First-principles data

Compound  Space group  System  Method  Remark  Result  experimental value
Bi2 Ca1 Zr1  #166  -  TPSS  -  average volume per atom 29.9 Å³/atom  -
In1 Zn3  #25  -  revTPSS  -  D(E) averaged from about 0.2 eV below to about 0.2 eV above E_F 0.340 states/eV per atom; avg. Fermi velocity v_F 11.46 10⁵ m/s  -
Ge1 Mn1 S2  #47  -  DFT-PBEsol  -  formation enthalpy -0.38 eV per atom  -
Hf3 Nb1 O8  #10  -  PET-OMat-S (machine-learned potential)  -  average volume per atom 12.6 Å³/atom  -
Al2 Ce1 O6 Pb1  #155  -3.6% (0001) biaxial strain, out-of-plane dimension fixed  hybrid DFT (HSE06)  doubtful: the step to a band edge, which was taken from another method's bands, may not hold here  calculated minimum direct band gap 1.111 eV  -
S2 Se2 Ti1 W1  #156  -  r2SCAN+D3(BJ)  -  calculated E_g 0.00 eV  -
InP  P-6m2  -  GFN1-xTB (tight binding)  -  polycrystalline shear modulus in the Voigt-Reuss-Hill approximation 35.96 GPa; Young's modulus (Voigt–Reuss–Hill average) 94.87 GPa; E − E_ZB 170.8 meV atom⁻¹; ν_VRH 0.319; speed of sound (longitudinal, polycrystalline) 4.817 km s⁻¹; isotropic aggregate V_S 2.482 km s⁻¹  InP (F-43m): shear modulus = 33 GPa, Young's modulus = 89 GPa, Poisson's ratio = 0.292 (isotropic average of measured elastic constants), longitudinal speed of sound = 5.13 km/s; InP (zincblende, F-43m): transverse speed of sound = 3.103 km/s (300 K, one of two shear modes)
C2 Nb1 Sb1  -  ultrathin sheet, -2.4% in-plane uniaxial strain perpendicular to the shortest lattice vector  PBE+SOC  -  electron band mass 0.24 mₑ  -
Ir2 Ni1 Pt1 Si4  #6  -1% (001) biaxial strain  DFT-PBEsol  -  largest Si–ligand distance in the first coordination shell 2.767 angstrom; (001) out-of-plane strain 0.915 %  -
H1 Li1 O1  #129  -  DFT (LDA)  -  average high-frequency dielectric constant 2.426; directionally averaged long-wavelength refractive index 1.558; birefringence Δn (n_e − n_o) -0.046  refractive index = 1.464 (at 589 nm)
Sb2 Sn2 Sr1  #164  -  DFT-PBE  -  average volume per atom 34.5 Å³/atom  -
clinopyroxene CaCoSi₂O₆  -  -  PBEsol+U  -  maximum local spin moment 2.656 Bohr magnetons  ordered moment = 3.3 μB (for Co, neutron powder diffraction)
In2GaAl3N6  Cm  -  PET-OMat-S (machine-learned potential)  -  polycrystalline shear modulus in the Voigt-Reuss-Hill approximation 88.58 GPa; Young's modulus (Voigt–Reuss–Hill average) 224.0 GPa; ν_VRH 0.265; empirically predicted hardness H_V 13.38 GPa; speed of sound (longitudinal, polycrystalline) 7.325 km s⁻¹; isotropic aggregate V_S 4.144 km s⁻¹  -
Al3 Ni3 Ti1 W1  #160  shear strain of +1.2% between the [112̄0] and [0001] directions  DFT-PBEsol  -  ⟨d_NN⟩ 2.463 angstrom; distance from aluminum to the closest atom in its first coordination shell 2.497 angstrom; largest Al–ligand distance in the first coordination shell 2.954 angstrom  -
Sr2ZrSnO6  P4/mmm  on the lattice of Ba2ZrSnO6  HSE06@PBE  -  calculated minimum direct band gap 5.291 eV  -
BaPbZr2O6  Cm  -0.75% biaxial strain in the (100) plane  DFT-PBEsol  -  elastic strain energy 1.450 meV atom⁻¹; mean biaxial stress (tension positive) -1.989 GPa  -
In1 S1  #58  starting from orthorhombic Pnnm  DFT (r2SCAN)  -  average volume per atom 24.9 Å³/atom  volume = 23.29 Å³/atom (diffraction)
W2HfS4Se2  Cm  -  PBE+D3(BJ)  -  volumetric mass density 7.924 g/cc; ⟨d_NN⟩ 2.472 angstrom; unit-cell parameter a 12.46 angstrom; length of lattice vector b 3.297 angstrom; unit-cell parameter c 9.744 angstrom; conventional unit-cell parameter β 119.4 °  -
Ge1 O4 Sn1  #119  -  PET-OMAD-S (machine-learned potential)  -  average volume per atom 12.1 Å³/atom  -
In2GaAlSb4  Pmm2  -  DFT (LDA)  without LO-TO splitting  highest optical phonon frequency at Γ 305 cm⁻¹  -
Ge2 Si1  #156  +1% strain applied along the [112̄0] axis  Tersoff (force field)  -  elastic strain energy 0.976 meV atom⁻¹; uniaxial stress (+ tensile, − compressive) 1.435 GPa  -
Ba1 O6 Pb1 Ti2  #107  -  DFT-PBE  without LO-TO splitting  highest optical phonon frequency at Γ 786 cm⁻¹  -
K2 O4 Zn1 Zr1  #216  under an applied pressure of 1.5 GPa  DFT-PBE  -  average volume per atom 21.9 Å³/atom  -
Ge1 O4 Si1  #109  -  DFT-PBEsol  -  formation enthalpy -2.28 eV per atom  -
Ge1 O8 Sn3  #121  -1.2% (001) biaxial strain  DFT-PBEsol  -  (001) out-of-plane strain 1.249 %  -
Au3 Co3 Ru2  #99  -1% strain applied along the [100] axis  DFT-PBEsol  -  unit-cell parameter c 7.430 angstrom; volumetric mass density 14.62 g/cc; ⟨d_NN⟩ 2.548 angstrom; distance from cobalt to the closest atom in its first coordination shell 2.452 angstrom; largest Co–ligand distance in the first coordination shell 2.793 angstrom; avg. transverse strain ε_T 0.424 %  -
InAuSb2  R3m  -  PET-OMat-S (machine-learned potential)  -  polycrystalline shear modulus in the Voigt-Reuss-Hill approximation 6.72 GPa; Young's modulus (Voigt–Reuss–Hill average) 19.17 GPa; C11 60.52 GPa; C12 37.70 GPa; C13 35.97 GPa; C33 52.12 GPa  -
Ge7 Mo4 Si1  #6  +4.5% (001) biaxial strain, out-of-plane dimension fixed  DFT (r2SCAN)  -  D(E) averaged from about 0.4 eV below to about 0.4 eV above E_F 0.159 states/eV per atom; elastic strain energy 69.17 meV atom⁻¹; mean biaxial stress (tension positive) 14.45 GPa  -
Mo1 N1  #194  -3% (0001) biaxial strain  AM05  -  D(E) averaged from about 0.2 eV below to about 0.2 eV above E_F 0.394 states/eV per atom  -
Hf1 O6 Pb2 Ti1  #225  +1.2% strain applied along the [110] axis  DFT-PBEsol  doubtful  electron band mass 0.77 mₑ  -
Cd1 Cs4 F12 Ni3  #166  +3.6% (0001) biaxial strain  LAK  -  maximum local spin moment 1.768 Bohr magnetons  -
O4 Si1 Sn1  #216  -  DFT-PBE  -  average volume per atom 22.8 Å³/atom  -